Simulation summary

crystal & symmetry & system & theory & remark & result & measured \\
\hline
δ-hafnium nitride (100) & - & - & DFT (r2SCAN) & - & adsorption energy of the undissociated H$_{2}$O molecule with the r²SCAN meta-GGA -0.84 eV & - \\
BiSbTe$_{3}$ & R3m & - & r2SCAN+rVV10 & - & density 6.98 g cm⁻³; energy above the convex hull of competing phases 4 meV per atom; crystal binding energy relative to isolated atoms 2.77 eV/atom & - \\
half-Heusler NiZnSb & - & interstitial Ar ($\mathrm{Ar_{i}}$) & DFT (r2SCAN) & - & Ar–host binding energy for a single guest atom -6.99 eV; relaxation volume Ω$_{rel}$ of an interstitial argon atom 30.2 Å³; Ar-induced change in net cell magnetic moment (one atom added) 0.00 μB & - \\
ordered Mg$_{0.875}$Zn$_{0.125}$Ga$_{2}$SiAs$_{4}$ (211) & I-42m & - & DFT (r2SCAN) & may be polar & γ$_{surf}$ 0.9 J/m2 & - \\
BaMn(PO$_{4}$)F$_{2}$ (001) & P2$_{1}$/c & - & r2SCAN+U & - & γ$_{surf}$ 0.7 J/m2 & - \\
Ac$_{2}$InTe & R-3m & - & r2SCAN+rVV10 & - & shear modulus μ 20 GPa; E 52 GPa & - \\
Gd3Pd2 & Pbam & - & DFT (r2SCAN) & - & average volume per atom 25 Å³/atom & - \\
Hf$_{2}$MoC$_{3}$ & P-3m1 & cobalt dissolved at low concentration & DFT (r2SCAN) & - & Co solution enthalpy 1.56 eV; solution energy of Co at the solubility limit 1.56 eV; Co-induced volume change per dopant atom 8.9 Å³ & - \\
Mg2TeSe & R3m & (11-20) surface, atoms: as cut & HSE06, as a correction to r2SCAN+rVV10 & - & ionization potential from the HSE06 hybrid functional 5.15 eV; EA (HSE06) 2.41 eV & - \\
Tb$_{4}$Pt$_{3}$Zn & Pmm2 & - & DFT (r2SCAN) & 4f moments left out & magnetic moment per atom 0.0 μ_B/atom & - \\
AgV$_{2}$O$_{6}$ & P-1 & pH: 7 & a Pourbaix diagram (r2SCAN+U, with tabulated energies of ions and oxides) & - & Pourbaix decomposition energy at pH 7 and 1.23 V 0.07 eV/atom; mole fraction of constituent elements other than O and H leached or evolved as gas at 1.23 V, pH 7 100 %; volume of O-bearing solid corrosion products normalized to the volume of material consumed (pH 7, 1.23 V) 0.0 & - \\
CaIn$_{5}$O$_{8}$ & R-3m & - & DFT (r2SCAN) & - & magnetic moment per atom 0.0 μ_B/atom & - \\
Ag$_{2}$HgSiSe$_{3}$S & P1 & - & DFT (r2SCAN) & - & ionisation energy of a hydrogen-like donor 13.9 meV; effective Bohr radius of a hydrogenic donor 38.7 Å; ε$_{static}$ (point-charge screening) 13.4 & - \\
BaCu$_{8}$Si$_{4}$ & I4/mcm & - & DFT (r2SCAN) & - & density 6.76 g cm⁻³; energy above the convex hull of competing phases -5 meV per atom; crystal binding energy relative to isolated atoms 4.22 eV/atom; density of states at the Fermi level 0.17 per eV per atom & - \\
KTbS$_{2}$ & R-3m & - & rev-vdW-DF2 & - & average volume per atom 26 Å³/atom & volume 25.94 Å³/atom (295 K, diffraction) \\
α-sodium carbonate & - & - & r2SCAN+rVV10 & - & magnetic moment per atom 0.0 μ_B/atom & - \\
Mg$_{2}$ScSbO$_{6}$ & R3 & - & evGW0 & - & calculated energy gap 6.8 eV & - \\
Ba$_{2}$MgSn$_{6}$ & P-3m1 & - & DFT (r2SCAN) & - & average volume per atom 30 Å³/atom & - \\
BaGa$_{2}$As$_{2}$ & P2$_{1}$/c & - & r2SCAN+rVV10 & - & ε$_{static}$ (point-charge screening) 19.4 & - \\
Ti$_{3}$RhN & Cmcm & interstitial He ($\mathrm{He_{i}}$) & DFT (r2SCAN) & in a cell of 20 atoms & He–host binding energy for a single guest atom -2.89 eV; relaxation volume Ω$_{rel}$ of an interstitial helium atom 4.7 Å³ & - \\
ZnNi$_{2}$O$_{3}$(O$_{2}$) & C2/m & (20-1) surface plane & RPBE & relaxed again to a volume 8% larger than its try's & ΔE_H (RPBE) -0.771 eV; ΔE$_{ads}$(CO) at the RPBE level -0.24 eV; E$_{ads}$(H) − E$_{ads}$(CO) (RPBE) -0.53 eV & - \\
Pd$_{3}$Te$_{4}$ & C2/m & - & DFT (r2SCAN) & - & elongation of the equilibrium crystal habit 1.1; flatness of the equilibrium crystal shape 1.51; area fraction of the dominant facet family in the Wulff shape 32 %; mean surface energy of the equilibrium morphology 0.332 J/m2; E$_{f}$ of a 5 nm nanoparticle -0.277 eV/atom; sphericity Ψ of the equilibrium particle shape 0.87 & - \\
Pd$_{4}$AuIn & P4/mmm & - & r2SCAN+rVV10 & - & average volume per atom 16 Å³/atom & - \\
Ta$_{11}$V$_{4}$ & P4$_{2}$/mnm & interstitial He ($\mathrm{He_{i}}$) & DFT (r2SCAN) & - & He–host binding energy for a single guest atom -3.29 eV; relaxation volume Ω$_{rel}$ of an interstitial helium atom 5.4 Å³; He-induced change in net cell magnetic moment (one atom added) 0.00 μB & - \\
La$_{3}$CSb & P6$_{3}$/mmc & - & DFT (r2SCAN) & - & average volume per atom 28 Å³/atom & - \\
GaTaO$_{3}$ & R-3 & - & the RPA on parting layers (on PBEsol's orbitals, with r2SCAN+rVV10's spacing and relaxation) & - & exfoliation energy per unit area at the RPA level 12.2 meV Å⁻² & - \\
Sc3Ga5O12 & Ia-3d & interstitial Fe & the study of a defect (r2SCAN, against HSE06's band edges) & - & defect formation energy (DFE) with E$_{F}$ at the center of the band gap, under defect-favoring growth conditions 2.43 eV; energy to form the interstitial from its elemental reservoir at a mid-gap Fermi level 2.43 eV & - \\
Sc4AsS2 & Cmcm & - & DFT (r2SCAN) & - & magnetic moment per atom 0.0 μ_B/atom & - \\
NdFeO3 & Pnma & - & r2SCAN+U+rVV10 & - & average volume per atom 12 Å³/atom & volume 11.82 Å³/atom (293 K, diffraction) \\
γ-titanium aluminide (101) & P4/mmm & - & r2SCAN+rVV10 & - & E$_{vac}$ − E$_{F}$ 4.4 eV & - \\
LuRh$_{2}$Tl (211) & Fm-3m & - & DFT (r2SCAN) & - & E$_{vac}$ − E$_{F}$ 3.7 eV & - \\
Hf$_{4}$BN$_{2}$ & R-3m & - & DFT (r2SCAN) & - & bulk modulus 210 GPa & - \\